Calculated properties

We ran r2SCAN+rVV10 on molybdenum diselenide (MoSe2) (R-3m) and found that its electronic DOS in a window of about ±0.2 eV centered on the Fermi energy is 0.308 states/eV per atom and its avg. Fermi velocity vF is 3.796 10⁵ m/s.
We ran r²SCAN on hafnium tantalum niobium carbide (HfTaNbC3) (I4mm) and found that its ρ × λ parallel to the c axis is 8.622 10⁻¹⁶ Ω m².
When hafnium nickel boride (HfNi2B2) (I4/mmm) is calculated with r²SCAN, the phonon resistivity ρph perpendicular to c at T = 300 K is 20.49 μΩ·cm, the c-axis resistivity due to electron-phonon scattering at 300 K is 7.754 μΩ·cm, the electron-phonon coupling constant λ is 0.304 and the electron mean free path at 300 K is 9.257 nm.
We ran HSE on lead cadmium telluride (Pb3CdTe4) (Pmmm) and found that its cell volume per atom is 32.9 A^3/atom.
When Ti2VSn (Ama2) is calculated with WC, the electronic DOS in a window of about ±0.2 eV centered on the Fermi energy is 1.679 states/eV per atom.
When Ca2Zn2GeSn (P-6m2) is calculated with PET-OMat-S (machine-learned potential), the polycrystalline shear modulus in the Voigt-Reuss-Hill approximation is 35.43 GPa, the isotropic Young's modulus in the Voigt–Reuss–Hill (VRH) scheme is 84.15 GPa, the c11 is 121.2 GPa, the c12 is 30.34 GPa, the c13 is 22.63 GPa and the c33 is 49.58 GPa.
When MnPt5 intermetallic (Cmmm) is calculated with MACE-MPA-0 (machine-learned potential), the lowest Γ-point phonon frequency excluding acoustic modes (imaginary reported as negative) is 85.61 1/cm.
When Pb3HgSeTe3 (Amm2) is calculated with HISS, the calculated band-gap energy is 0.94 eV.
We ran r²SCAN on germanium dioxide (GeO2) (Ama2) and found that its bulk elastic modulus is 31 GPa. Experimentally, GeO2 (P42/mnm) has a bulk modulus of 247 GPa (powder, diamond-anvil X-ray diffraction).
We ran vdW-DF-C09 on Cd2HgZnS4 (R3m) (+1% uniaxial strain along [1-100]) and found that its calculated minimum direct band gap is 0.631 eV.
We ran GGA-PBEsol on Ba3BeN2O (P4/mmm) and found that its bulk elastic modulus is 70 GPa.
When vanadium nickel silicide (V2NiSi2) (Immm) is calculated with PET-OMat-S (machine-learned potential), the E_f is -0.52 eV atom⁻¹.
When PrMn2SiGe (Cmcm) is calculated with PBEsol+SOC, the magnetization M is 1.03 μB/atom.
When Na2SiSeO6 (R3) (+0.75% biaxial strain in the (11-20) plane) is calculated with r²SCAN, the strain energy Es is 0.813 meV per atom and the average in-plane stress (tensile positive) is 1.626 GPa.
We ran WC on CaMnF6 (R-3) (+1.5% biaxial strain in the (0001) plane) and found that its magnetization M is 0.38 μB/atom.
When γ-germanium nitride (-1.5% uniaxial strain along [111]) is calculated with GGA-PBEsol, the calculated minimum direct band gap is 2.006 eV.